Simulation summary

Ti2CoAl2 in R3m | SevenNet-0 (machine-learned potential) | bulk modulus: 136 GPa
TiHf3Sr4O11 in Pm, no. 6 | r²SCAN | volume: 14.1 Å³/atom
RePbF6 in R-3m, no. 166 | r²SCAN | volume: 13.8 Å³/atom
YBaSe2F in P4/mmm, no. 123 | r²SCAN | elastic constant C13: 17.49 GPa | elastic constant C33: 155.2 GPa | elastic constant C44: 20.54 GPa | Poisson's ratio (Hill average): 0.263 | longitudinal speed of sound in a polycrystal: 4.613 km/s | transverse speed of sound in a polycrystal: 2.618 km/s
C4H8I4Sn in P-421c, no. 114, (110) in-plane biaxial strain of +1.5% | r²SCAN+D3(BJ)-ATM | energy relative to the unstrained cell: 0.444 meV/atom | mean in-plane stress, positive in tension: 0.247 GPa
C14H10P4 in P-1, no. 2 | HSE06+D3(BJ) | calculated band gap: 2.77 eV
SbAlPAs in Pmm2, no. 25 | LDA (remark: doubtful: it includes the strain energy of another functional's geometry) | energy of formation: 0.02 eV/atom
YNi4B in P6/mmm, +1% biaxial strain in the (0001) plane | r²SCAN | lattice constant a: 5.000 Å | lattice constant c: 6.835 Å | density: 7.507 g/cm³ | mean distance to the nearest neighbour: 2.239 Å | shortest distance from B to its first shell of neighbours: 2.022 Å | longest distance from B to its first shell of neighbours: 2.022 Å
ordered InZrSe1.5S1.5 in Pm, no. 6, (001) in-plane biaxial strain of +2% | PET-OMat-S (machine-learned potential) | energy relative to the unstrained cell: 3.413 meV/atom | mean in-plane stress, positive in tension: 0.985 GPa
stishovite (silicon(IV) oxide) in P42/mnm, no. 136 | LDA | energy relative to the C2/m structure: -58.92 meV/atom
columbium carbide in Immm, no. 71 | HSE06 | volume: 11.0 Å³/atom; vs experiment: NbC (Fm-3m): volume 11.16 Å³/atom (diffraction)
PbPd2Lu2Li2Si in R3m, no. 160 | PBEsol | energy of formation: -0.66 eV/atom
ordered Hf0.75Ti0.25SSe in P-3m1, no. 164, (0001) in-plane biaxial strain of +1% | r²SCAN+D3(BJ) | lattice constant a: 3.671 Å | lattice constant c: 23.87 Å | density: 6.124 g/cm³ | mean distance to the nearest neighbour: 2.579 Å | shortest distance from Se to its first shell of neighbours: 2.577 Å | longest distance from Se to its first shell of neighbours: 2.646 Å
Cu5Zn4Pb in P4/mmm | PET-OMAD-S (machine-learned potential) | bulk modulus: 100 GPa
ordered Ga0.8Al0.2As0.2P0.8 in Imm2, no. 44 | PET-OMat-S (machine-learned potential) | lowest optical phonon at the zone centre (negative if imaginary): 67.67 cm⁻¹
AlAgZr in Imma, no. 74 | PBEsol | calculated band gap: 0.00 eV
Ba4Mg3Zn in P4/mmm | HSE06 | density of states within about 0.2 eV of the Fermi level: 0.787 states/eV per atom | shear modulus (Hill average): 12.79 GPa | Young's modulus (Hill average): 30.63 GPa | elastic constant C11: 28.25 GPa | elastic constant C12: 9.94 GPa | elastic constant C13: 11.97 GPa
WNb2Te6 in C2/m, no. 12 | r²SCAN+D3(BJ) | volume: 26.6 Å³/atom
Ta4V2C3N3 in P3m1, no. 156 | r²SCAN+rVV10 | volume: 10.4 Å³/atom
Fr2As3 in Fmmm, no. 69 | HSE06 | calculated band gap: 0.90 eV
Ni4Pd3Pt in I4/mmm, no. 139, (001) in-plane biaxial strain of +3% | PBEsol | lattice constant a: 3.884 Å | lattice constant c: 13.62 Å | density: 12.11 g/cm³ | mean distance to the nearest neighbour: 2.581 Å | shortest distance from Pd to its first shell of neighbours: 2.581 Å | longest distance from Pd to its first shell of neighbours: 2.746 Å
Nb5Si3 in I4/mcm, -2.4% biaxial strain in the (110) plane | MACE-MPA-0 (machine-learned potential) | volume: 15.7 Å³/atom; vs experiment: unstrained Nb5Si3 (I4/mcm): volume 15.91 Å³/atom (diffraction)
AlSc2YN4 in C2/m, no. 12, biaxially strained by +2% in the (010) plane, cell otherwise fixed | PBEsol | calculated smallest direct gap: 1.195 eV
C14H18Au2Cl4N2 in C2/m, no. 12, (001) in-plane biaxial strain of +0.75% | r²SCAN+D3(BJ) (remark: doubtful) | mean electron mass: 1.57 m_e